Computed values

zinc blende mercury(II) sulfide (biaxially strained by +3% in the (001) plane) was studied in GGA-PBEsol (remark: without LO-TO splitting), where its ω_max(Γ) equals 173 cm^-1. Experimentally, HgS (F-43m) has a highest zone-centre phonon of 177 cm⁻¹ (film, optical spectra).

Rb2CaMgAs2 in P-4m2 (fixed Rb2CaMgSb2 cell) was studied in r2SCAN meta-GGA (remark: without LO-TO splitting), where its ω_max(Γ) equals 220 cm^-1.

Within PET-OMat-S (machine-learned potential), Sc2B in R-3m (fixed Y2B cell) (remark: doubtful: it relaxed to a cell whose proportions differ from the given one's by over 8%; without LO-TO splitting) is found to have an ω_max(Γ) of 384 cm^-1.

Within GGA-PBEsol, ordered FrMnBr0.5Cl2.5 in Amm2 (ε_[100] = +1.6%, uniaxial) (remark: not the ground state; without LO-TO splitting) is found to have an ω_max(Γ) of 266 cm^-1.

Within HSE06 hybrid DFT, calcium fluosilicate in Fm-3m (remark: without LO-TO splitting) is found to have an ω_max(Γ) of 729 cm^-1.

Within HSE06 hybrid DFT, HfMoSn2S8 in C2/m (remark: without LO-TO splitting) is found to have an ω_max(Γ) of 343 cm^-1.

Within PET-OMAD-S (machine-learned potential), CsGaTe2 in P-1 (remark: doubtful; without LO-TO splitting) is found to have an ω_max(Γ) of 221 cm^-1.

BT2 in C2 was studied in r2SCAN meta-GGA (remark: without LO-TO splitting), where its ω_max(Γ) equals 886 cm^-1. Measurements on it find a highest zone-centre phonon of 881.5 cm⁻¹ (confocal Raman).

Within PET-OMAD-S (machine-learned potential), Na2InYI6 in R3 (remark: without LO-TO splitting) is found to have an ω_max(Γ) of 159 cm^-1.

Within GGA-PBEsol, copper chromium diselenide in R3m (remark: without LO-TO splitting) is found to have an ω_max(Γ) of 280 cm^-1.

ZrAl in Cmcm (fixed ZrSi cell) was studied in r2SCAN meta-GGA (remark: without LO-TO splitting), where its ω_max(Γ) equals 476 cm^-1.

Ba2ZnNAs in P2_1/m was studied in PET-OMat-S (machine-learned potential) (remark: without LO-TO splitting), where its ω_max(Γ) equals 528 cm^-1.

Zr3S2Se4 in P-3m1 (under biaxial strain of +2% in the (0001) plane, other dimensions fixed) was studied in r²SCAN+D3(BJ) (remark: without LO-TO splitting), where its ω_max(Γ) equals 312 cm^-1.

Within GGA-PBEsol, Pb6SSe5 in C2/m (-0.5% biaxial strain in the (100) plane) (remark: without LO-TO splitting) is found to have an ω_max(Γ) of 169 cm^-1.

Within HSE06 hybrid DFT, PtTiCu2 in Cmmm (remark: without LO-TO splitting) is found to have an ω_max(Γ) of 242 cm^-1.

Ba2LaBiO6 in R-3 was studied in GGA-PBEsol (remark: without LO-TO splitting), where its ω_max(Γ) equals 631 cm^-1.